Computed values

V2GaO4 in Fd-3m by SevenNet-l3i5 (machine-learned potential) -> lowest optical-branch frequency at the BZ center (negative for an imaginary mode) 88.37 cm-1
O6 Sn1 Sr2 Zr1 in Fm3̄m by DFT (PBEsol) -> calculated energy band gap 4.1 eV
Mn2 O5 Si1 in Cmc2₁ by DFT (r2SCAN) -> magnetization M 1.0 μ_B/atom
Ba1 Hf2 O6 Sr1 in P4/mmm, +1.5% (001) biaxial strain by PET-OMat-S (machine-learned potential) -> V/N 15 Å³/atom
Br2 N2 Sr2 Ti1 in I4/mmm by DFT (PBEsol) -> formation energy per atom -1.7 eV atom⁻¹
Ru3 Si3 Ta2 V1 in Amm2 by SCAN (remark: doubtful: it includes the strain energy of another functional's geometry) -> formation energy per atom -0.6 eV atom⁻¹
YAlN2 in P3m1 by DFT (PBEsol) -> calculated energy band gap 1.8 eV
Co1 Ni3 Si4 Zr4 in Pm by WC -> average DOS within approximately ±0.4 eV of the Fermi level 0.581 states/eV per atom
Ru2PtNiAl4 in P4/mmm by MACE-MPA-0 (machine-learned potential) -> single-crystal elastic constant C44 96.54 GPa
Bi1 K1 O6 Zr2 in Pmm2 by DFT (PBE) -> formation energy per atom -2.6 eV atom⁻¹
rock-salt zinc telluride by PBE+D3(BJ) -> V/N 23 Å³/atom [observed: ZnTe (F-43m): volume = 28.08 Å³/atom (diffraction)]
Cl6 Ir1 Ru1, nanosheet, uniaxially strained by +2% along a shortest lattice vector, transverse dimensions unchanged by PW91 -> average DOS within approximately ±0.2 eV of the Fermi level 0.882 states/eV per atom, spin polarisation in the vicinity of the Fermi level -92.93 %, maximum site-projected spin moment 0.681 Bohr magnetons
Au1 Co5 Sn2 in Amm2 by DFT (PBEsol) -> magnetization M 0.6 μ_B/atom
Ag1 Al2 Pd1 in Fm3̄m by PET-OMAD-S (machine-learned potential) -> V/N 15 Å³/atom
Al2 As1 O8 P1 in P222 by SevenNet-l3i5+D3(BJ) (machine-learned potential) -> V/N 15 Å³/atom
Pt1 S3 Se1 Sn1, nanosheet by HSE03 -> calculated energy band gap 1.9 eV
YSc2GaN4 in C2/m by DFT (PBEsol) -> formation energy per atom -1.4 eV atom⁻¹
ordered Hf₀.₅Zr₀.₅O₂ in P2₁/m, -2% (001) biaxial strain by DFT (PBE) -> m_e* 0.79 m_0
As9 Ga3 In2 Sc3 Y1 in P31m by MACE-MPA-0 (machine-learned potential) -> single-crystal elastic constant C44 24.79 GPa
Na3FeTi7O17 in Cm by PBE+U -> cell parameter a 15.27 Å, b 3.771 Å, lattice parameter c 12.27 Å, lattice angle β of the conventional cell 95.70 °
Pb3Zn2SeTe4 in C2/m by DFT (PBEsol) -> formation energy per atom -0.3 eV atom⁻¹
C5 Ti4 W1 in R3̄m, +2% (101̄0) biaxial strain by PET-OMAD-S (machine-learned potential) -> strain-induced change in total energy 12.42 meV atom⁻¹, avg. in-plane stress (+ = tension) 9.791 GPa
CuSnO3 in R-3, on the lattice of MnSnO3 by DFT (PBE) -> average DOS within approximately ±0.2 eV of the Fermi level 0.888 states/eV per atom, maximum site-projected spin moment 0.575 Bohr magnetons
Al5 Ti3 in Pmmm by DFT (PBEsol) -> V/N 16 Å³/atom
Ga1 Ge1 Sb1 Te4 in I4̄m2 by HSE03 -> calculated energy band gap 0.0 eV
Bi1 Fe1 S3 in R3m, pressurized to 8 GPa by DFT (PBE) (remark: doubtful) -> magnetization M 0.3 μ_B/atom
hcp Ag in P63/mmc, -1% biaxial strain in the (0001) plane by SCC-DFTB (tight binding) -> average DOS within approximately ±0.2 eV of the Fermi level 0.349 states/eV per atom, mean Fermi speed 11.31 10⁵ m/s, strain-induced change in total energy 1.890 meV atom⁻¹, avg. in-plane stress (+ = tension) -1.215 GPa
Cr1 N2 W1 in P3̄m1, uniaxial ε_[0001] = +2%, ε_⊥ = 0 by SevenNet-l3i5 (machine-learned potential) -> strain-induced change in total energy 11.72 meV atom⁻¹, σ_uniaxial (tensile > 0) 20.59 GPa
AlSb in F-43m, -0.8% uniaxial strain along [110] by PBE+D3(BJ) -> V/N 29 Å³/atom [observed: unstrained AlSb (F-43m): volume = 28.86 Å³/atom (diffraction)]
β-silicon nitride in P6₃/m, uniaxial [11̄00] strain of +1% by DFT (PBE) -> V/N 11 Å³/atom [observed: unstrained Si3N4 (P63/m): volume = 10.40 Å³/atom (295 K, diffraction)]
BST50 in Amm2, +3% (001) biaxial strain by rigid-ion Morse (force field) (remark: doubtful) -> V/N 13 Å³/atom
Ag1 Na1 Se1 in P4/nmm by DFT-LDA -> lowest optical-branch frequency at the BZ center (negative for an imaginary mode) 55.20 cm-1